Simulation summary

tetragonal zirconium molybdenum sulfide (ZrMoS8) (space group P422) by LDA → density of states within about 0.2 eV of the Fermi energy 0.320 states/eV per atom
orthorhombic hafnium tungsten titanium oxide (HfWTi2O8) (space group Cmmm) by LAK (remark: doubtful: it includes the strain energy of another functional's geometry) → formation energy per atom -3.2 eV per atom
Al2GaSb2As (space group P3m1) by PBE → calculated band gap 0.0 eV
ZnSiN2 (space group P3m1) by LDA → cell volume per atom 10 Å^3/atom
Co3Fe (space group Pm-3m) by TPSS → density of states within about 0.2 eV of the Fermi energy 0.866 states/eV per atom, average Fermi velocity 3.539 10⁵ m/s, electron spin polarization in an energy window around E_F -63.66 %, highest spin moment of any atom 2.594 μB
orthorhombic FeCoPtNi intermetallic (space group Pmmm) by PBEsol → lattice parameter a 3.590 angstrom, cell parameter along the b axis 3.616 angstrom, length of lattice vector c 3.695 angstrom, mass density 12.76 g/cm³, mean nearest-neighbour distance 2.548 angstrom, shortest Ni nearest-neighbour distance 2.548 angstrom
β-K2Hg3Ge2S8 by PBE0@PBE → calculated band gap 3.1 eV; vs expt.: optical gap 2.7 eV (at an unstated temperature)
tetragonal manganese cobalt arsenide (MnCoAs) (space group P4/nmm), (001) biaxial strain, ε = -1% by PBEsol → magnetic moment 1.0 μ_B/atom
trigonal tin hafnium oxide (SnHf3O8) (space group P3m1) by CHGNet 0.3.0+D3(BJ) (machine-learned potential) → cell volume per atom 30 Å^3/atom
zinc-blende magnesium monoxide by rSCAN → cell volume per atom 12 Å^3/atom; vs expt.: MgO (Fm-3m): volume 9.35 Å³/atom (300 K, diffraction)
trigonal GaAlNAs (space group P3m1) by SCAN → density of states within about 0.2 eV of the Fermi energy 0.112 states/eV per atom
Co4NiSi10 (space group R-3m), +2% biaxial strain in the (0001) plane by PBEsol → density of states within about 0.4 eV of the Fermi energy 0.296 states/eV per atom, strain energy E_s 10.86 meV atom⁻¹, avg. in-plane stress (+ = tension) 6.872 GPa
orthorhombic Ba3ZrRuSnO9 (space group Amm2) by TPSS (remark: doubtful: it includes the strain energy of another functional's geometry) → formation energy per atom -2.5 eV per atom
trigonal SnPtSSe3 (space group P3m1) by PBE+D3(BJ) (remark: doubtful: it relaxed to a cell whose proportions differ from the given one's by over 8%) → formation energy per atom -0.4 eV per atom
orthorhombic cesium gold selenide (CsAuSe) (space group Cmcm) by PBEsol → conduction-band effective mass 0.35 m0
K3ClBr2 (space group P-6m2), P-6m2 order with 19% unlike pairs by PBE+D3(BJ) → calculated band gap 4.4 eV
PdCoSi4 (space group R-3m), at 1.5 GPa by r2SCAN → density of states within about 0.2 eV of the Fermi energy 0.172 states/eV per atom
trigonal ordered In0.5Ga0.5N (space group P3m1), uniaxially strained by -2% along [11-20] by PBE+D3 → calculated minimum direct band gap 0.173 eV; vs expt.: In0.5Ga0.5N (alloy, wurtzite, P63mc): band gap 1.75 eV (film, 295 K, optical absorption)
rock-salt zirconium(III) nitride by optB88-vdW (remark: without LO-TO splitting) → highest Γ-point phonon frequency 483 cm-1
Os4Cd3Si3 (space group C2/m) by PBEsol → cell volume per atom 15 Å^3/atom
tetragonal hafnium titanium oxide (HfTi2O6) (space group I4/mmm) by PBEsol → formation energy per atom -3.1 eV per atom
monoclinic TiGeSiO6 (space group P2), uniaxially strained by -2.4% along [001] by r2SCAN → maximum first-shell bond length around oxygen 1.805 angstrom, average transverse strain 0.873 %
B-Nb2O5 (space group C2/c), +1% uniaxial strain along [010] by PBE → maximum first-shell bond length around niobium 2.245 angstrom, average transverse strain -0.276 %
orthorhombic TiV intermetallic (space group Cmmm), constrained to the TiNb lattice by PBE → N(E_F) 2.298 states/eV per atom, average Fermi velocity 2.524 10⁵ m/s, electron spin polarization in an energy window around E_F -8.79 %, highest spin moment of any atom 0.562 μB